Calculated properties

BaAg2Pb [R-3m]; PET-OMat-S (machine-learned potential); shear modulus (Hill average) 12.50 GPa; Young's modulus (Hill average) 33.02 GPa; elastic constant C11 61.41 GPa; elastic constant C12 32.95 GPa; elastic constant C13 17.38 GPa; elastic constant C33 35.75 GPa
cubic perovskite barium zirconium oxide, at 5 GPa; r2SCAN; shear modulus (Hill average) 107.9 GPa; Young's modulus (Hill average) 271.0 GPa; elastic constant C11 361.0 GPa; elastic constant C12 97.01 GPa; elastic constant C44 94.25 GPa [measured: BaZrO3 (Pm-3m) at ambient pressure: shear modulus = 97.2 GPa (polycrystal, 96% dense, 298 K), Young's modulus = 243 GPa]
Be₃MgS₃Se [#160]; PET-OMat-S (machine-learned potential); shear modulus (Hill average) 39.29 GPa; Young's modulus (Hill average) 99.95 GPa; elastic constant C11 133.5 GPa; elastic constant C12 38.85 GPa; elastic constant C13 35.14 GPa; elastic constant C33 176.1 GPa
ordered Mg₀.₅Zn₀.₅O [#156]; LDA; shear modulus (Hill average) 41.26 GPa; Young's modulus (Hill average) 112.9 GPa; elastic constant C11 211.2 GPa; elastic constant C12 128.7 GPa; elastic constant C13 115.1 GPa